Computed values

Task: estimate the r2SCAN+D3(BJ)-ATM result for PtS2 (platinum disulfide) [P-3m1] ((0001) plane strained biaxially by -1.6%) (remark: doubtful: it relaxed to a cell whose proportions differ from the given one's by over 8%; without LO-TO splitting).
Answer: highest optical phonon frequency at Γ 351 cm^-1
When PtS2 (P-3m1) is measured, the highest zone-centre phonon is 343 cm⁻¹ (film, Raman).

Task: estimate the Stillinger-Weber (force field) result for Cd2HgS3 [Imm2] ((001) plane strained biaxially by -0.75%) (remark: without LO-TO splitting).
Answer: highest optical phonon frequency at Γ 377 cm^-1

Task: estimate the SevenNet-l3i5 (machine-learned potential) result for Pb2In2O5 [Ima2] (remark: without LO-TO splitting).
Answer: highest optical phonon frequency at Γ 600 cm^-1

Task: estimate the PET-OMat-S (machine-learned potential) result for LaYO3 (lanthanum yttrium oxide) [P3m1] (at a pressure of 2.5 GPa) (remark: without LO-TO splitting).
Answer: highest optical phonon frequency at Γ 488 cm^-1